{"formula": "ScGeSbTe4", "sg": "R3m", "case": "under biaxial strain of +3% in the (0001) plane, other dimensions fixed", "xc": "rVV10", "remark": "without LO-TO splitting", "ω_max(Γ) [1/cm]": 205}
{"formula": "Cu2ZnBr4", "sg": "P-42m", "xc": "HISS", "remark": "without LO-TO splitting", "ω_max(Γ) [1/cm]": 209}
{"formula": "YGa2Ge2", "sg": "P-3m1", "xc": "GGA-PBEsol", "remark": "without LO-TO splitting", "ω_max(Γ) [1/cm]": 225}
{"formula": "TiRu2Sn", "sg": "Fm-3m", "case": "in the ZrRu2Sn lattice", "xc": "GGA-PBEsol", "remark": "without LO-TO splitting", "ω_max(Γ) [1/cm]": 193}
{"formula": "Zr2Co", "sg": "I4/mcm", "xc": "MACE-MPA-0 (machine-learned potential)", "remark": "without LO-TO splitting", "ω_max(Γ) [1/cm]": 178}
{"formula": "La2Co4AsP3", "sg": "Amm2", "xc": "GGA-PBEsol", "remark": "without LO-TO splitting", "ω_max(Γ) [1/cm]": 384}
{"formula": "Ni2Al", "sg": "Cmc21", "case": "at 5 GPa", "xc": "HSE", "remark": "without LO-TO splitting", "ω_max(Γ) [1/cm]": 372}
{"formula": "Li2GeSe3", "sg": "Imm2", "case": "biaxially strained by +1% in the (001) plane", "xc": "PET-MAD-S 1.6+D3(BJ) (machine-learned potential)", "remark": "without LO-TO splitting", "ω_max(Γ) [1/cm]": 375}
{"formula": "CaNi4O8", "sg": "R-3m", "xc": "r²SCAN", "remark": "without LO-TO splitting", "ω_max(Γ) [1/cm]": 643}
{"formula": "Ga3AlSbAs3", "sg": "Amm2", "xc": "GGA-PBEsol", "remark": "without LO-TO splitting", "ω_max(Γ) [1/cm]": 334}
{"formula": "Ti3Pt4", "sg": "I4/mmm", "case": "-0.8% strain applied along the [100] axis", "xc": "MEAM (force field)", "remark": "without LO-TO splitting", "ω_max(Γ) [1/cm]": 318}
{"formula": "LaCeIr2Ga6", "sg": "Amm2", "case": "biaxially strained by +2% in the (001) plane", "xc": "r²SCAN", "remark": "without LO-TO splitting", "ω_max(Γ) [1/cm]": 252}
{"formula": "Co2PtNiAlSi", "sg": "I212121", "xc": "PET-OMAD-S (machine-learned potential)", "remark": "without LO-TO splitting", "ω_max(Γ) [1/cm]": 437}
{"formula": "In5PAs4", "sg": "I-4m2", "case": "under biaxial strain of +2.4% in the (001) plane, other dimensions fixed", "xc": "r²SCAN", "remark": "without LO-TO splitting", "ω_max(Γ) [1/cm]": 287}
{"formula": "NbIr", "sg": "P4/mmm", "case": "-0.8% biaxial strain in the (110) plane", "xc": "N12", "remark": "without LO-TO splitting", "ω_max(Γ) [1/cm]": 205}
{"formula": "Si5C", "sg": "P3m1", "case": "biaxially strained by -1.6% in the (0001) plane", "xc": "HSE", "remark": "without LO-TO splitting", "ω_max(Γ) [1/cm]": 758}
{"formula": "Ba6NaCd2In3", "sg": "Immm", "xc": "PET-OMAD-S (machine-learned potential)", "remark": "without LO-TO splitting", "ω_max(Γ) [1/cm]": 120}
{"formula": "NiAgSn8", "sg": "C222", "xc": "GGA-PBEsol", "remark": "without LO-TO splitting", "ω_max(Γ) [1/cm]": 176}
{"formula": "Pt2CuIn", "sg": "Fm-3m", "xc": "HSEsol", "remark": "without LO-TO splitting", "ω_max(Γ) [1/cm]": 187}
{"formula": "NbV2CN2", "sg": "Amm2", "xc": "SevenNet-0 (machine-learned potential)", "remark": "without LO-TO splitting", "ω_max(Γ) [1/cm]": 575}
{"formula": "Cd3HgS2Se2", "sg": "R3m", "case": "+2% biaxial strain in the (10-10) plane", "xc": "HSE", "remark": "without LO-TO splitting", "ω_max(Γ) [1/cm]": 280}
{"formula": "FrBiN2", "sg": "Fd-3m", "case": "on the lattice of FrNbN2", "xc": "GGA-PBEsol", "remark": "without LO-TO splitting", "ω_max(Γ) [1/cm]": 1146}
{"formula": "SrSiNb2O8", "sg": "C2/m", "xc": "r²SCAN", "remark": "without LO-TO splitting", "ω_max(Γ) [1/cm]": 952}
{"formula": "hexagonal close-packed K", "xc": "PET-OMAD-S (machine-learned potential)", "remark": "without LO-TO splitting", "ω_max(Γ) [1/cm]": 80}
{"formula": "In3P2As", "sg": "Imm2", "xc": "GFN1-xTB (tight binding)", "remark": "without LO-TO splitting", "ω_max(Γ) [1/cm]": 340}
{"formula": "HgZn3S4", "sg": "Cm", "xc": "Stillinger-Weber (force field)", "remark": "without LO-TO splitting", "ω_max(Γ) [1/cm]": 462}
{"formula": "BaSr2InO", "sg": "P4/mmm", "xc": "GGA-PBEsol", "remark": "without LO-TO splitting", "ω_max(Γ) [1/cm]": 205}
{"formula": "NaGaO2", "sg": "R-3m", "case": "biaxially strained by +1% in the (0001) plane", "xc": "PET-OMat-S (machine-learned potential)", "remark": "without LO-TO splitting", "ω_max(Γ) [1/cm]": 528}
{"formula": "Sr2LiSi", "sg": "Amm2", "xc": "MACE-MPA-0 (machine-learned potential)", "remark": "doubtful: it relaxed to a cell whose proportions differ from the given one's by over 8%; without LO-TO splitting", "ω_max(Γ) [1/cm]": 359}
{"formula": "Y2Cu2In", "sg": "Immm", "xc": "GGA-PBEsol", "remark": "without LO-TO splitting", "ω_max(Γ) [1/cm]": 204}
{"formula": "Ga2S3", "sg": "R-3c", "xc": "r²SCAN", "remark": "without LO-TO splitting", "ω_max(Γ) [1/cm]": 370, "experiment": "Ga2S3 (Cc): highest zone-centre phonon = 407 cm⁻¹ (powder, Raman scattering)"}
{"formula": "LiScNiPb", "sg": "F-43m", "xc": "MACE-MPA-0+D3(BJ) (machine-learned potential)", "remark": "without LO-TO splitting", "ω_max(Γ) [1/cm]": 436}